formula & symmetry & system & method & remark & result & experimental value \\
\hline
Br & Immm & - & DFT-LDA & - & volume 27 Å3/atom & Br (Cmce): volume = 32.57 Å³/atom (123 K, diffraction) \\
trigonal C3MoSiV & P3m1 & - & SCAN & - & calculated electronic band gap 0.0 eV & - \\
In & I4/mmm & +1% uniaxial strain along [001] & AM05 & - & density of states N(E) averaged over approximately EF ± 0.2 eV 0.420 states/eV per atom; mean Fermi velocity ⟨vF⟩ 15.56 10⁵ m/s & - \\
triclinic AuIn3O6 & P-1 & pressure: 2 GPa & GGA-PBEsol & - & CBM effective mass 0.21 m₀ & - \\
hexagonal CoPd3 & P63/mmc & ε_biax = +1.5% in the (0001) plane, all other strains zero & GGA-PBEsol & - & ΔE vs. the undeformed cell 8.498 meV/atom; mean in-plane stress (negative in compression) 6.298 GPa & - \\
Sn2Hg2ZnSe5 & I-4m2 & - & PET-MAD-S 1.6 (machine-learned potential) & - & volume 31 Å3/atom & - \\
tetragonal AgBr3Rb & I4/m & under uniaxial strain of +3% in the [100] direction & MS-PBEl & - & density of states N(E) averaged over approximately EF ± 0.2 eV 0.198 states/eV per atom & - \\
orthorhombic Cl2Hg & Pnma & - & HSE06+D3 & - & volume 29 Å3/atom & volume = 27.37 Å³/atom (diffraction) \\
layered CrLiO2 & R-3m & under uniaxial strain of -1.6% in the [0001] direction & rigid-ion Morse (force field) & not the ground state & ΔE vs. the undeformed cell 1.192 meV/atom; uniaxial stress (tension positive) -2.708 GPa & - \\
InGa2S4 & Pm & - & rev-vdW-DF2 & - & density of states N(E) averaged over approximately EF ± 0.4 eV 0.176 states/eV per atom & - \\
BNH2 & P43212 & at 2 GPa & rVV10 & without LO-TO splitting & ω_max(Γ) 3475 cm^-1 & BNH2 (P43212) at ambient pressure: highest zone-centre phonon = 3442 cm⁻¹ (105 K, ATR infrared spectroscopy) \\
orthorhombic CoCu2GaSe4 & Fmm2 & magnetic ordering: UUD & HSE06 hybrid DFT & - & maximum local spin moment 2.441 μB & - \\
Y5ScGa2O2 & Amm2 & - & SOGGA & - & density of states N(E) averaged over approximately EF ± 0.2 eV 0.723 states/eV per atom & - \\
tetragonal AlMo2Ni3 & P4/mmm & - & r2SCAN meta-GGA & - & volume 12 Å3/atom & - \\
cubic Rh3Ti5 & Im-3m & - & WC & - & density of states N(E) averaged over approximately EF ± 0.2 eV 1.124 states/eV per atom & - \\
monoclinic Pb2S2Se2SnZn & Pm & - & GGA-PBEsol & - & volume 25 Å3/atom & - \\
tetragonal LaOsRuSi2 & I-4m2 & - & HSE06 hybrid DFT & - & bulk modulus 136 GPa & - \\
monoclinic AlGaHgSe2Te2 & C2 & - & HSE06 hybrid DFT & - & unit-cell edge length a 8.370 Å; unit cell dimension b 11.33 Å; unit-cell parameter c 5.997 Å; density 5.701 g cm⁻³; average nearest-neighbor distance 2.519 Å; interaxial angle β in the conventional cell 133.3 ° & - \\
tetragonal BiSbTi2Zr2 & I4mm & - & DFT-LDA & - & volume 20 Å3/atom & - \\
cubic CoPSe & P213 & - & r2SCAN meta-GGA & - & modulus of rigidity (Hill average) 121.9 GPa; isotropic Young's modulus in the Voigt–Reuss–Hill (VRH) scheme 285.6 GPa; stiffness matrix element C11 350.9 GPa; stiffness matrix element C12 41.45 GPa; stiffness matrix element C44 103.9 GPa & - \\
tetragonal NbNiTa & P4/nmm & lattice fixed to that of TaNbPd & GGA-PBEsol & - & density of states N(E) averaged over approximately EF ± 0.2 eV 0.947 states/eV per atom & - \\
rhombohedral Fe3MnSi4 & R3 & -0.8% equibiaxial strain in (0001) & r2SCAN meta-GGA & - & net spin moment 0.6 μB/atom & - \\
Cs3NaSe4 & Immm & - & rMGGAC & - & CBM effective mass 0.43 m₀ & - \\
tetragonal CdS4Sn4Te & I4/m & lattice fixed to that of Pb4CdS4Te & sX-LDA & - & calculated lowest direct bandgap 1.038 eV & - \\